Lattice constant a: theory against experiment

### ErTl3 (Pm-3m)
| source | value | notes |
|---|---|---|
| DFT (PBEsol) | 4.704 Å | calculated |
| measured | 4.661 Å | diffraction |
| measured | 4.659 Å | ordered Cu3Au type |

### ScB12 (Fm-3m)
| source | value | notes |
|---|---|---|
| DFT (r2SCAN) | 7.403 Å | calculated |
| DFT (PBEsol) | 7.37 Å | calculated |
| measured | 7.402 Å | UB12 type, single crystal, single-crystal X-ray diffraction |
| measured | 7.422 Å | UB12 type, X-ray powder diffraction |

### layered LiNiO2 (R-3m)
| source | value | notes |
|---|---|---|
| DFT (r2SCAN) | 2.856 Å | calculated |
| DFT (PBEsol) | 2.858 Å | calculated |
| DFT (PBE) | 2.895 Å | calculated |
| measured | 2.878 Å | α-NaFeO2 type |
| measured | 2.886 Å | α-NaFeO2 type |
| measured | 2.88 Å | layered, hexagonal |
| measured | 2.885 Å | hexagonal layered |

### Gd2CoGa8 (P4/mmm)
| source | value | notes |
|---|---|---|
| PBE+U | 4.273 Å | calculated |
| measured | 4.265 Å | tetragonal Ho2CoGa8 type, powder XRD |